Calculated properties

* BaLaGaO4 [P212121, orthorhombic]: r²SCAN density 6.33 g/cm³, energy above competing phases -19 meV/atom, cohesive energy 5.87 eV/atom
* L10 CoPt [P4/mmm, tetragonal], (201) surface plane: r²SCAN surface energy 2.05 J/m²
* SnGe2O6 [P42/mnm, tetragonal], temperature: 300: Boltzmann equation in the hybrid HSE06 mean lattice thermal conductivity in HSE06 at 300 K 24.7 W/(m K), lattice thermal conductivity in its worst direction at 300 K by the Boltzmann equation in HSE06 22.75 W/(m K), ratio of the best direction's lattice thermal conductivity to the worst's at 300 K by the Boltzmann equation in HSE06 1.26, mean width of the phonons, as a share of their frequency, at 300 K by the Boltzmann equation in HSE06 1.01 %, share of the lattice thermal conductivity that is tunnelling between modes at 300 K by the Boltzmann equation in HSE06 2.02 %
* Li3PtGe2 [I41/amd, tetragonal]: PBEsol with the coupling to phonons Sommerfeld coefficient γ 5.25 mJ/(mol K²)
* cubic pyrochlore Y2Ge2O7: r²SCAN bulk modulus 216 GPa
* LiZrSe2 [Fd-3m, cubic]: r²SCAN least plasma energy over polarisations 3.26 eV, ratio of the second-greatest to the greatest of the three principal plasma energies 1, share of sunlight that a flat surface absorbs 64 %, transmittance of daylight through a film 200 nm thick 25 %, plasmonic quality −ε1/ε2 at 555 nm 0.00, reflectance at 555 nm 20 %
* Pr2Sn2O7 pyrochlore: r2SCAN+rVV10 density 6.95 g/cm³, energy above competing phases -127 meV/atom
* Ta2CuZn3 [P63/mmc, hexagonal], (10-11) surface plane: r²SCAN work function 4.29 eV
* CoO2 [Pnma, orthorhombic]: r²SCAN density 5.52 g/cm³, energy above competing phases 17 meV/atom, cohesive energy 4.57 eV/atom, states at Fermi level 0.07 per eV per atom
* Tl2SeO3 [P-3m1, trigonal]: HSE06, on the structure from r2SCAN+rVV10 electronic permittivity in HSE06 4.25
* AlHS [R3m, rhombohedral]: HSE06+D3 formation energy -0.62 eV per atom
* PHF4 [Cmcm]: HSE06 calculated band gap 9.66 eV
* Cu2Nb4O11 [Cc]: r²SCAN magnetic moment 0.00 μB per atom
* Si12C13P [I-4, tetragonal], (121) surface plane: r²SCAN surface energy 3.18 J/m²
* BaSe2 [C2/c, monoclinic], temperature: 600, bands: hse06, doping: 19: Boltzmann transport at a constant relaxation time (r2SCAN's bands fitted to HSE06's, with spin-orbit coupling) Seebeck coefficient with 10¹⁹ holes per cm³ at 600 K from the bands alone 518 μV/K, conductivity mass with 10¹⁹ holes per cm³ at 600 K 1.94 mₑ, complexity factor with 10¹⁹ holes per cm³ at 600 K 1.7, peak power factor with holes at 600 K for 10 fs 22.0 μW/(cm K²), peak power factor with holes at 600 K for 10 fs along the best axis 46.8 μW/(cm K²), ratio of the best axis's peak power factor with holes at 600 K to the worst axis's at that doping 15.7
* Zr8C3O2 [C2/m]: r²SCAN magnetic moment 0.00 μB per atom
* Nb13Ge3 [Fm-3], (312) surface: r²SCAN work function 3.90 eV
* HfGeTe4 [P21/m, monoclinic], non-spin-polarized: rev-vdW-DF2 volume 32.8 Å³ per atom; vs measured: HfGeTe4 (Cmc21): volume 29.03 Å³/atom (290 K, diffraction)
* CdPbP8 [P4/nmm, tetragonal]: r²SCAN volume 23.5 Å³ per atom
* LiZn2AlS4 [I-4, tetragonal]: r2SCANh formation energy -1.25 eV per atom
* CaAlTiN3 [Cc, monoclinic], (100) surface plane: PBEsol (remark: may be polar) surface energy 1.66 J/m²
* Ba7Sr2Al6O18 [Pnnm, orthorhombic], temperature: 600: Boltzmann equation in PET-MAD, on a structure that the potential relaxed and DFT didn't share of the lattice thermal conductivity that is tunnelling between modes at 600 K by the Boltzmann equation in a learned potential 48.00 %, share of the heat-carrying phonons' scattering that is by four-phonon collisions at 600 K by the Boltzmann equation in a learned potential 11.0 %, free path beyond which half of the heat is carried at 600 K by the Boltzmann equation in a learned potential 13.7 nm, lattice thermal conductivity along a at 600 K by the Boltzmann equation in a learned potential 1.11 W/(m K), lattice thermal conductivity along b at 600 K by the Boltzmann equation in a learned potential 1.23 W/(m K), lattice thermal conductivity along c at 600 K by the Boltzmann equation in a learned potential 1.05 W/(m K)
* CaCuPt2O6 [Cmmm, orthorhombic]: r2SCAN+U bulk modulus 196 GPa
* MgBe4S5 [I-4, tetragonal], temperature: 300: r2SCAN+rVV10 lattice thermal conductivity along c at 300 K by the Boltzmann equation in r2SCAN 33.86 W/(m K)
* CuBe3AlO5 [R3m, rhombohedral]: r2SCAN+U bulk modulus 208 GPa
* Ti3NbMo2C6 [C2/m, monoclinic]: r²SCAN density 6.69 g/cm³, energy above competing phases 79 meV/atom, cohesive energy 7.07 eV/atom, states at Fermi level 0.36 per eV per atom
* Pt3S2 [R-3m, rhombohedral]: r2SCAN+rVV10 ratio of the second-greatest to the greatest of the three principal plasma energies 1, share of sunlight that a flat surface absorbs 45 %, transmittance of daylight through a film 10 nm thick 45 %, plasmonic quality −ε1/ε2 at 633 nm 0.61, reflectance at 633 nm 55 %, contrast of the reflectance between polarisations at 633 nm 45 points
* TiV3Mn6Fe8Si6 [P-3m1, trigonal]: r²SCAN magnetic moment 0.21 μB per atom
* Li3TaTe4 [P-43m, cubic], (310) surface plane: r2SCAN+rVV10 (remark: may be polar) surface energy 0.35 J/m²
* K6MnZrTiO4F8 [C2/m, monoclinic]: PBEsol+U electronic permittivity 3.00, lowest optical vibration at Γ 16 cm⁻¹, highest vibration at Γ, with the longitudinal shift 781 cm⁻¹, largest principal Born charge of Zr 7.71 e, largest principal refractive index 1.82
* Pt2GeP2S [Pm, monoclinic], (100) surface plane: r²SCAN surface energy 1.38 J/m²
* Zr2B2C [P63/mmc, hexagonal]: PBEsol shear modulus 207 GPa, Young's modulus 483 GPa